Calculated properties

Compound	Space group	System	measured	Functional	Remark	Result
Tl8TeS3Se4	No. 156	at the lattice parameters of In8TeS3Se4	-	DFT-LDA	-	calculated VBM–CBM gap 0.0 eV
RuPtNi6Si8	Pm	-	-	DFT-LDA	-	electronic DOS in a window of about ±0.4 eV centered on the Fermi energy 0.308 states/eV per atom
PdPt3Si4	No. 6	-	-	PET-OMAD-S (machine-learned potential)	-	formation energy per atom -0.7 eV/atom
Ti2MnAs2O10	No. 14	-	-	PBE+U	-	cell parameter a 7.618 Å; unit cell dimension b 7.832 Å; c 7.666 Å; interaxial angle β in the conventional cell 118.7 degrees
YNi2B2C	I4/mmm	+2% biaxial strain in the (001) plane, other dimensions held	-	GGA-PBEsol	-	electronic DOS in a window of about ±0.2 eV centered on the Fermi energy 0.495 states/eV per atom
Ni3PtGe2Si2	No. 6	at a pressure of 1.5 GPa	-	GGA-PBE	-	longest Pt–neighbour distance in the first coordination sphere 2.889 Å; ΔV/V_0 -0.979 %
In9ScLu2	No. 164	-	-	GGA-PBEsol	-	calculated VBM–CBM gap 0.0 eV
HfTaSi2	R-3m	-	-	TPSS	doubtful: it includes the strain energy of another functional's geometry	formation energy per atom -0.3 eV/atom
beta-CsCl	-	-	volume 43.24 Å³/atom (diffraction)	DFT-LDA	-	cell volume per atom 38 Å³/atom
Cd6S3SeTe2	P3m1	-	-	Stillinger-Weber (force field)	-	second-order elastic constant C44 27.67 GPa
SnSiGe2	No. 122	uniaxial [001] strain of +1%	-	GFN1-xTB (tight binding)	-	lowest ω_opt(Γ) (< 0 if imaginary) 42.28 cm^-1
TiZrSe4	-	freestanding sheet, +1.6% equibiaxial in-plane strain	-	PBE+SOC	-	total DOS at the Fermi energy 0.078 states/eV per atom
Nd2O3	No. 164	+1.5% isotropic strain within the (0001) plane	unstrained Nd2O3 (P321): volume 15.35 Å³/atom (diffraction)	GGA-PBEsol	-	cell volume per atom 15 Å³/atom
SrTiO3	P4mm	-	SrTiO3 (cubic perovskite, Pm-3m): highest zone-centre phonon 544 cm⁻¹ (single crystal, 300 K, infrared ellipsometry)	MACE-MPA-0+D3(BJ) (machine-learned potential)	without LO-TO splitting	highest phonon wavenumber at q = 0 (without LO–TO splitting) 540 cm^-1
RbH	Fm-3m	on the lattice of KH	-	GGA-PBE	without LO-TO splitting	highest phonon wavenumber at q = 0 (without LO–TO splitting) 544 cm^-1
WTiO5	No. 38	+3% isotropic strain within the (010) plane	-	MACE-MPA-0 (machine-learned potential)	-	ΔE vs. the undeformed cell 28.64 meV/atom; average in-plane normal stress (+ tensile, − compressive) 10.75 GPa
InGa2P2Sb	P3m1	-	-	PET-OMAD-S (machine-learned potential)	-	formation energy per atom -0.2 eV/atom
MnCaO2	No. 166	at the lattice parameters of EuMnO2	-	r²SCAN+rVV10	-	total magnetic moment per atom 1.2 μ_B/atom
Cd2SeTe	No. 160	-	-	AM05	doubtful: the gap is so narrow that the bands may be crossed or inverted	calculated min. direct gap 0.135 eV
Sr3HfZrO7	I4mm	-	-	GGA-PBEsol	-	theoretical density 6.101 g/cm3; average nearest-neighbor distance 2.182 Å; cell parameter a 4.105 Å; c 20.82 Å; mean Zr-site bond distance (CN = 6) 2.064 Å
Al6ZnPd	No. 47	uniaxial [100] strain of -3%	-	GGA-PBE	-	electronic DOS in a window of about ±0.2 eV centered on the Fermi energy 0.337 states/eV per atom; ΔE vs. the undeformed cell 3.351 meV/atom; σ_uniaxial (tensile > 0) -2.433 GPa
Ge3Si3N8	No. 5	+2.4% uniaxial deformation along [001], cell otherwise fixed	-	DFT-LDA	-	ΔE vs. the undeformed cell 6.044 meV/atom; σ_uniaxial (tensile > 0) 8.013 GPa
AlPO4	No. 82	-1.5% isotropic strain within the (001) plane	unstrained AlPO4 (I-4): a = 4.85, c = 6.6 Å (diffraction); unstrained AlPO4 (berlinite, P3121): density 2.64 g/cm³	r²SCAN	-	cell parameter a 4.922 Å; c 7.436 Å; theoretical density 2.248 g/cm3; average nearest-neighbor distance 1.563 Å; minimum first-shell coordination distance d_min of P 1.528 Å; longest P–neighbour distance in the first coordination sphere 1.528 Å
SnZnS2	No. 160	-	-	optB86b-vdW+U	-	calculated min. direct gap 1.177 eV
SnSi3Ge4	P-43m	+1% biaxial strain in the (001) plane	-	GGA-PBEsol	doubtful: the gap is so narrow that the bands may be crossed or inverted	calculated VBM–CBM gap 0.1 eV
Rh2S3	No. 167	at a pressure of 3 GPa	Rh2S3 (Pbcn) at ambient pressure: band gap 0.8 eV (300 K, thermal activation)	HSE06@PBE	-	calculated min. direct gap 1.328 eV
L12 Pt3Cu	-	+3.6% shear deformation between [110] and [001]	-	MS2	-	electronic DOS in a window of about ±0.2 eV centered on the Fermi energy 0.756 states/eV per atom; Fermi velocity averaged over the Fermi surface 4.165 10⁵ m/s; ΔE vs. the undeformed cell 7.495 meV/atom; tangential stress 4.332 GPa
MoHfN2	No. 187	uniaxial [1-100] strain of -3%	-	GGA-PBE	-	cell volume per atom 11 Å³/atom
CsTe2Se6	No. 166	-	-	DFT-LDA	-	formation energy per atom 0.0 eV/atom
MoHf2CN2	No. 156	-1.5% isotropic strain within the (0001) plane	-	GGA-PBE	-	electronic DOS in a window of about ±0.2 eV centered on the Fermi energy 0.324 states/eV per atom; ΔE vs. the undeformed cell 7.288 meV/atom; average in-plane normal stress (+ tensile, − compressive) -6.973 GPa
GeSi5N8	Pm	+3% biaxial strain in the (001) plane, other dimensions held	-	GGA-PBEsol	-	hole eff. mass (directional harmonic avg.) 1.060 m_e; ΔE vs. the undeformed cell 31.15 meV/atom; average in-plane normal stress (+ tensile, − compressive) 14.73 GPa
Nb2LiCsSe6	No. 155	-	-	PET-MAD-S 1.6 (machine-learned potential)	-	lowest ω_opt(Γ) (< 0 if imaginary) -107.5 cm^-1